Calculated properties

AgBC4N4 [P-43m] | DFT (r2SCAN) | volume per atom: 19 Å³ per atom
orthorhombic Cs2CdSe2 [#72] | DFT (PBEsol) | volume per atom: 37 Å³ per atom
monoclinic CoCuInSb [#10], +0.8% strain applied along the [010] axis | DFT (PBEsol) | volume per atom: 17 Å³ per atom
orthorhombic Sn (tin) [#63], biaxial ε∥ = -3%, (001) plane | DFT (PBEsol) | volume per atom: 36 Å³ per atom [expt.: unstrained Sn (I41/amd): volume 27.06 Å³/atom (298 K, diffraction)]